Calculated properties

ordered In<sub>0.75</sub>Ga<sub>0.25</sub>N (space group P3m1, no. 156); PBEsol; lattice parameter a 3.448 Å; cell parameter along the c axis 22.48 Å
GaAl3O6 (space group R3), N substituting for O (site 1 of 2), 1 in 24; HSE06@PBE; calculated largest energy gap near the Fermi level 3.148 eV; calculated HOMO-LUMO gap 2.717 eV; M<sub>tot</sub> per cell 1 μ_B; maximum local spin moment 0.265 μ_B [observed: GaAl3O6 (alloy, R-3c): band gap = 7.88 eV (film, XPS energy-loss onset)]
SrAlSi (space group P-6m2, no. 187), (11-20) face, 6.4 Å thick film; r²SCAN; avg. NN distance r<sub>NN</sub> 2.709 Å; z<sub>max</sub> − z<sub>min</sub> of the slab's atomic positions 4.585 Å; shortest interatomic contact 2.404 Å
SiCO<sub>4</sub>, (010)-cut slab, ~8 Å thick, indexed on the ordered crystal's axes; MS2; valence band maximum below the vacuum level 8.73 eV
Cd<sub>2</sub>ZnTe<sub>3</sub> (space group I-4m2, no. 119), (100) face, 4.6 Å thick film; PBE; valence band maximum below the vacuum level 5.35 eV
BaZrO3 (space group I4/mcm), Sb substituting for Zr, 1 in 6; r²SCAN (remark: doubtful); M<sub>tot</sub> per cell 0.111 μ_B; maximum local spin moment 0.020 μ_B
ordered In<sub>0.5</sub>Ga<sub>0.5</sub>AlO<sub>3</sub> (space group R3, no. 146); r²SCAN+D4; atomic volume 9.7 Å³ per atom
Hf<sub>2</sub>TiC<sub>3</sub> (space group I4/mmm, no. 139), (110) face, 11.3 Å thick film; r²SCAN; workfunction 4.19 eV
CuPt-ordered In<sub>0.5</sub>Al<sub>0.5</sub>P (space group R3m, no. 160), (11-20) face, 8.0 Å thick film; LAK; electron affinity 3.93 eV
CoAg<sub>2</sub>Sn<sub>2</sub> (space group P-6m2, no. 187), (11-20) face, 4.4 Å thick film; PBEsol; surface energy per unit area 1.01 J/m^2
ordered Mg<sub>0.5</sub>Cd<sub>0.25</sub>Zn<sub>0.25</sub>S (space group I-42m, no. 121), Cu-for-Zn substitution (CuZn), +1.2% biaxial strain in the (001) plane, 1/4 doping; PBE; M<sub>tot</sub> per cell 0.999 μ_B; maximum local spin moment 0.375 μ_B
half-Heusler ScPdSb (space group F-43m, no. 216), (110) face, 8.9 Å thick film; r²SCAN; electron affinity 3.68 eV
Ba<sub>2</sub>ZrPbO<sub>6</sub> (space group P4/mmm, no. 123); SevenNet-0 (machine-learned potential); mixing energy relative to BaZrO<sub>3</sub> and BaPbO<sub>3</sub> in the Pm-3m structure -1.597 meV per atom
KMo2AgC2 (space group P-6m2), In substituting for Ag, 1 in 4; RPBE (remark: doubtful); density of electronic states g(E) within roughly 0.4 eV on either side of the Fermi level 0.637 states/eV per atom
ordered MgSi<sub>0.5</sub>Ge<sub>0.5</sub>N<sub>2</sub> (space group Pc, no. 7); PBE; hole effective mass (harmonic mean over directions) 1.699 m_e; mixing energy relative to MgGeN<sub>2</sub> and MgSiN<sub>2</sub> in the Pna21 structure 3.096 meV per atom
NbW<sub>2</sub>CrP<sub>2</sub> (space group P4mm, no. 99); PBE; compression modulus 185 GPa
TiNbCN (space group R3m, no. 160); rev-vdW-DF2; density of electronic states g(E) within roughly 0.4 eV on either side of the Fermi level 0.349 states/eV per atom
ZrSnS<sub>3</sub>Se (space group P3m1, no. 156), neutral S-on-Se antisite (SSe), 24-atom cell, μ<sub>i</sub> = μ<sub>i</sub>(pure element); PBE+D3(BJ); defect formation enthalpy ΔH<sub>f</sub> -0.47 eV
ordered Hf<sub>0.5</sub>Zr<sub>0.5</sub>O<sub>2</sub> (space group Pmmn, no. 59), (010) face, 3.6 Å thick film; SevenNet-l3i5 (machine-learned potential); surface energy per unit area 0.81 J/m^2
Ni4AuCuSn2 (space group R-3m), Cd substituting for Sn, 1 in 8; r²SCAN; density of electronic states g(E) within roughly 0.4 eV on either side of the Fermi level 0.545 states/eV per atom
Li<sub>3</sub>Bi (space group P6<sub>3</sub>/mmc, no. 194), (0001) face, 12.8 Å thick film; PBE; electron affinity 2.27 eV
ordered Mg<sub>0.25</sub>Zn<sub>0.75</sub>S<sub>0.75</sub>Te<sub>0.25</sub> (space group P3m1, no. 156), I-for-Te substitution (ITe), 1 in every 4 substituted; LDA (remark: doubtful: it includes the strain energy of another functional's geometry); substitutional energy 0.46 eV
In2GaAl2Sb5 (space group Cm), Pb substituting for Al (site 1 of 2), 1 in 6; PET-OMAD-S+D3(BJ) (machine-learned potential); substitutional energy 0.83 eV
CdAs2 (space group I4122), neutral Cd vacancy, 24-atom cell, Cd-rich; PET-OMat-S+D3(BJ) (machine-learned potential); defect formation enthalpy ΔH<sub>f</sub> 1.25 eV
In<sub>3</sub>P<sub>2</sub>As (space group P3m1, no. 156), neutral native In interstitial (In<sub>i</sub>), calculated in a cell of 24 atoms; PBEsol; calculated HOMO-LUMO gap 0.000 eV
ordered Sn<sub>0.25</sub>Ge<sub>0.25</sub>Si<sub>0.5</sub>O<sub>2</sub> (space group C2, no. 5); r²SCAN; m<sub>e</sub>* 0.59 m_e
cubic SrSnO<sub>3</sub>; HSE06; calculated bandgap 2.54 eV [observed: SrSnO3 (perovskite, Pnma): optical gap = 4.06 eV]
C54 TiSi<sub>2</sub> (space group Fddd, no. 70), (010) face, 10.2 Å thick film; PBE (remark: doubtful: it includes the strain energy of another functional's geometry); surface energy per unit area 1.91 J/m^2
ZnHfO2F2 (space group Cm); PBEsol; density 7.923 g cm⁻³; avg. NN distance r<sub>NN</sub> 2.115 Å; average bond length from Zn to its 8 closest atoms 2.304 Å
Y<sub>3</sub>ScIn<sub>4</sub>Al<sub>4</sub>N<sub>12</sub> (space group P3m1, no. 156); PBE0+D3(BJ); calculated bandgap 3.39 eV
HfTaCN (space group R3m, no. 160), neutral H interstitial (H<sub>i</sub>), calculated in a cell of 28 atoms; PBE; density of electronic states g(E) within roughly 0.4 eV on either side of the Fermi level 0.275 states/eV per atom
GeHf<sub>3</sub>Si<sub>2</sub>N<sub>8</sub> (space group Pm, no. 6); r²SCAN (remark: doubtful: it includes the strain energy of another functional's geometry); enthalpy of formation -1.25 eV/atom